{"compound": "W3Ta3B2P2", "space_group": "Amm2, #38", "method": "DFT (PBEsol)", "formation energy [eV/atom]": -0.46}
{"compound": "Sn3S2Se4", "space_group": "Cm", "method": "optB88-vdW", "remark": "doubtful: it includes the strain energy of another functional's geometry", "formation energy [eV/atom]": -0.40}
{"compound": "TiSnS4", "space_group": "C2/m, #12", "method": "PBE+D3(BJ)", "formation energy [eV/atom]": -0.89}
{"compound": "PbSn2SSe2", "space_group": "P-3m1, #164", "method": "DFT (PBEsol)", "formation energy [eV/atom]": -0.48}
{"compound": "TaNbSe8", "space_group": "P422", "method": "DFT-LDA", "remark": "doubtful: it includes the strain energy of another functional's geometry", "formation energy [eV/atom]": -0.54}
{"compound": "Pt6GeSi5", "space_group": "Pm, #6", "method": "DFT-LDA", "remark": "doubtful: it includes the strain energy of another functional's geometry", "formation energy [eV/atom]": -0.61}
{"compound": "HfPtGe2", "space_group": "Pmn21, #31", "method": "PW91", "remark": "doubtful: it includes the strain energy of another functional's geometry", "formation energy [eV/atom]": -0.48}
{"compound": "AlIn2GaTe4", "space_group": "I222", "method": "DFT-LDA", "formation energy [eV/atom]": -0.15}
{"compound": "MgCdPbO4", "space_group": "Imma", "method": "DFT-LDA", "formation energy [eV/atom]": -1.73}
{"compound": "SbSeI", "space_group": "Pnma, #62", "method": "DFT-LDA", "remark": "doubtful: it includes the strain energy of another functional's geometry", "formation energy [eV/atom]": -0.48, "observed": "formation enthalpy -22.3 kcal/mol, or -0.322 eV/atom (vapour pressure measurement)"}
{"compound": "YInScAlN4", "space_group": "P2/m, #10", "method": "PW91", "remark": "doubtful: it includes the strain energy of another functional's geometry", "formation energy [eV/atom]": -1.05}
{"compound": "SrSnS3", "space_group": "Pnma", "method": "PET-OMAD-S+D3(BJ) (machine-learned potential)", "formation energy [eV/atom]": -1.37}
{"compound": "Ba6SnSiO10", "space_group": "I-42m, #121", "method": "vdW-DF-cx", "remark": "doubtful: it includes the strain energy of another functional's geometry", "formation energy [eV/atom]": -2.92}
{"compound": "BaAg2SnSe4", "space_group": "I222, #23", "method": "r2SCAN meta-GGA", "remark": "doubtful: it includes the strain energy of another functional's geometry", "formation energy [eV/atom]": -0.87}
{"compound": "PdSn4", "space_group": "Ccce, #68", "method": "PET-OMAD-S (machine-learned potential)", "formation energy [eV/atom]": -0.29, "observed": "formation enthalpy -135 kJ/mol"}
{"compound": "Al4As3P", "space_group": "P-43m, #215", "method": "DFT (PBEsol)", "formation energy [eV/atom]": -0.47}
{"compound": "La4ScIn3O12", "space_group": "P-1, #2", "method": "DFT (PBEsol)", "formation energy [eV/atom]": -2.87}
{"compound": "CoCu2", "space_group": "I4/mmm, #139", "method": "SevenNet-l3i5 (machine-learned potential)", "formation energy [eV/atom]": 0.10}
{"compound": "Be2Br3Cl", "space_group": "Cm, #8", "method": "rev-vdW-DF2", "formation energy [eV/atom]": -1.33}
{"compound": "In4SbAsP2", "space_group": "P-42m", "method": "DFT-LDA", "formation energy [eV/atom]": -0.16}
{"compound": "InMn2AlGe2", "space_group": "P4mm, #99", "method": "WC", "remark": "doubtful: it includes the strain energy of another functional's geometry", "formation energy [eV/atom]": -0.07}
{"compound": "ZrNbCN", "space_group": "P4/mmm, #123", "method": "DFT (PBE)", "formation energy [eV/atom]": -1.04}
{"compound": "Na2PbO2", "space_group": "P212121, #19", "method": "MACE-MPA-0+D3(BJ) (machine-learned potential)", "formation energy [eV/atom]": -1.43}
{"compound": "CdCl2", "space_group": "R-3m, #166", "system": "2D slab, 1 layer", "method": "PET-OMat-S+D3(BJ) (machine-learned potential)", "formation energy [eV/atom]": -1.30}
{"compound": "Hf2Sn2S3Te4Se", "space_group": "Pm, #6", "method": "revPBE", "remark": "doubtful: it includes the strain energy of another functional's geometry", "formation energy [eV/atom]": -0.65}
{"compound": "Pb2Cd2SSe3", "space_group": "Pm, #6", "method": "PW91", "remark": "doubtful: it includes the strain energy of another functional's geometry", "formation energy [eV/atom]": -0.52}
{"compound": "HfZr2Ti3N6", "space_group": "C2/m, #12", "method": "PET-OMAD-S (machine-learned potential)", "formation energy [eV/atom]": -1.91}
{"compound": "GaAlAs2", "space_group": "Pmc21, #26", "method": "PBEsol+D3(BJ)", "remark": "doubtful: it includes the strain energy of another functional's geometry", "formation energy [eV/atom]": -0.30}
{"compound": "HfZrBr2Cl6", "space_group": "P1", "method": "DFT-LDA", "remark": "doubtful: it includes the strain energy of another functional's geometry", "formation energy [eV/atom]": -1.95}
{"compound": "Mn4CoIr3Si4", "space_group": "Pm, #6", "method": "r²SCAN+rVV10", "remark": "doubtful: it includes the strain energy of another functional's geometry", "formation energy [eV/atom]": -0.60}
{"compound": "SnGeSeTe", "space_group": "Cm, #8", "method": "PET-OMat-S (machine-learned potential)", "formation energy [eV/atom]": -0.24}
{"compound": "Ti2NbVO8", "space_group": "C222, #21", "method": "r²SCAN+rVV10", "remark": "doubtful: it includes the strain energy of another functional's geometry", "formation energy [eV/atom]": -3.12}